B3LYP run on CaMgSiO4 olivine finished: isotropic shear modulus = 57.9 GPa, isotropic Young's modulus = 146 GPa, isotropic Poisson's ratio = 0.265, elastic constant C11 = 152 GPa, elastic constant C12 = 72.8 GPa, elastic constant C13 = 55.8 GPa [lab value: shear modulus 55.2 GPa (monticellite (olivine), single crystal, 298 K, isotropic average)]
vdW-DF2 run on reedmergnerite (NaSi3BO8) finished: lattice constant a = 6.914 Å, lattice constant b = 7.298 Å, lattice constant c = 7.544 Å, cell angle α = 115.65 degrees, cell angle β = 100.67 degrees, cell angle γ = 106.83 degrees [lab value: a = 7.839, b = 12.373, c = 6.807 Å (triclinic feldspar, B ordered in T1o, single crystal, 300 K, C-1 setting, single-crystal X-ray diffraction, on the paper's own axes)]
optB88-vdW run on rhombohedral Bi2Se3 (#166) finished: longitudinal speed of sound = 2.87 km/s, transverse speed of sound = 1.66 km/s, Debye temperature = 172 K [lab value: Debye temperature 182 K (0 K)]
HSE06 run on EuVO4 (I41/amd) finished: lattice constant a = 7.244 Å, lattice constant c = 6.340 Å [lab value: a = 7.241, c = 6.368 Å (zircon, 300 K, powder XRD)]
r2SCAN run on MgTe2O5 (#60) finished: cohesive energy = 4.16 eV per atom
r2SCAN0 run on Co2TiSi (Fm-3m) finished: volume = 12 Å³ per atom
rVV10 run on triclinic CuWO4 finished: bulk modulus = 109 GPa [lab value: bulk modulus 139 GPa]
r2SCAN+rVV10 run on perovskite RbCoF3 finished: calculated band gap = 1.8 eV
OFR2 run on orthorhombic PdS2 (Pbca) finished: formation energy = -0.3 eV per atom [lab value: formation enthalpy -18.7 kcal/mol, or -0.27 eV/atom (298 K)]
PBEsol run on Ba3Cr2O8 (#166) finished: net magnetic moment = 0.2 μB per atom
PBE run on orthorhombic I (remark: it relaxed far from the starting structure) finished: volume = 52 Å³ per atom [lab value: volume 41.15 Å³/atom (100 K, diffraction)]
PBE run on iodargyrite (AgI) finished: volume = 36 Å³ per atom [lab value: volume 34.03 Å³/atom (diffraction)]
RPBE run on Bi2Mo3O12 (P21/c) (remark: it relaxed far from the starting structure) finished: static dielectric constant = 18 [lab value: static permittivity 19 (ceramic, at microwave frequency)]
revPBE+D3 run on tetragonal spinel LiZnNbO4 finished: static dielectric constant = 17 [lab value: static permittivity 14.6 (powder, microwave resonance at 8.7 GHz)]
PBE+D3 run on LaFe4Sb12 (Im-3) finished: elastic constant C33 = 215 GPa, elastic constant C44 = 49.1 GPa, elastic constant C66 = 49.1 GPa
LAK run on xenotime YPO4 (I41/amd) finished: lattice constant a = 6.931 Å, lattice constant c = 6.062 Å [lab value: a = 6.885, c = 5.982 Å]
G0W0@r2SCAN, plus r2SCAN's shift by spin-orbit coupling run on tetragonal TlInSe2, r2SCAN+rVV10 optimized structure finished: calculated least direct gap = 1.33 eV [lab value: smallest direct gap 1.36 eV (TlSe type, single crystal, forbidden direct transition, extrapolated to zero pressure, optical absorption)]
r2SCAN+D3 run on orthorhombic Cr7C3 finished: formation energy = 0.0 eV per atom [lab value: formation enthalpy -149.2 kJ/mol (298 K, adiabatic oxygen combustion calorimetry)]
r2SCAN run on C15 NbCr2 (#227) finished: isotropic shear modulus = 63.5 GPa, isotropic Young's modulus = 175 GPa, isotropic Poisson's ratio = 0.380, elastic constant C11 = 311 GPa, elastic constant C12 = 210 GPa, elastic constant C13 = 210 GPa [lab value: shear modulus 79.6 GPa (experiment quoted from Chu et al. 1995), Young's modulus 214.1 GPa (experiment quoted from Chu et al. 1995), Poisson's ratio 0.34 (experiment quoted from Chu et al. 1995)]
PBEsol run on K2Mo2O7 (#2) finished: electronic permittivity = 3.36
PBE run on MnSiO3 clinopyroxene finished: volume = 12 Å³ per atom [lab value: volume 11.39 Å³/atom (diffraction)]
HSE06+D3 run on MoF5 (#12) (remark: D3 may have made this false) finished: volume = 14 Å³ per atom [lab value: volume 14.65 Å³/atom (diffraction)]
PBE0 run on stephanite (Ag5SbS4) finished: calculated band gap = 2.2 eV [lab value: band gap 1.62 eV (stephanite, powder, diffuse reflectance spectroscopy)]
optB86b-vdW run on alunite (KAl3(SO4)2(OH)6) finished: longitudinal speed of sound = 6.99 km/s, transverse speed of sound = 4.36 km/s, Debye temperature = 667 K
r2SCANh run on ZrPd (Cmcm) finished: lattice constant a = 3.334 Å, lattice constant b = 10.451 Å, lattice constant c = 4.342 Å
B3LYP run on K2CuGa3Se6 (#15) finished: calculated band gap = 2.4 eV
r2SCAN run on rutile CoF2 finished: formation energy = -2.2 eV per atom [lab value: formation enthalpy -692.9 kJ/mol, or -2.394 eV/atom (298 K)]
LAK run on Na2Zn3(SeO3)4 (C2/c) finished: formation energy = -1.4 eV per atom
RPBE run on SmPO4 (P21/c) finished: formation energy = -2.8 eV per atom [lab value: formation enthalpy -1966 kJ/mol (monazite, powder, 298.15 K, high temperature drop solution calorimetry)]
revTPSS run on bct In finished: elastic constant C33 = 56.3 GPa, elastic constant C44 = 9.1 GPa, elastic constant C66 = 6.8 GPa [lab value: C33 44.4 GPa (single crystal, 293 K), C44 6.55 GPa (single crystal, 293 K), C66 12 GPa (tetragonal, In type)]
r2SCAN+D4 run on RbTbSe2 (R-3m) finished: volume = 31 Å³ per atom [lab value: volume 30.37 Å³/atom (153 K, diffraction)]
revPBE+D3 run on spinel CdCr2Se4 (#227) (remark: D3 may have made this false) finished: spin moment of Cr = 2.81 μB